First-principles data

With r2SCAN, we obtain for 2H-copper aluminum oxide a cell volume per atom of 10 Å3/atom. As measured, CuAlO2 (P63/mmc) has a volume of 9.99 Å³/atom (diffraction).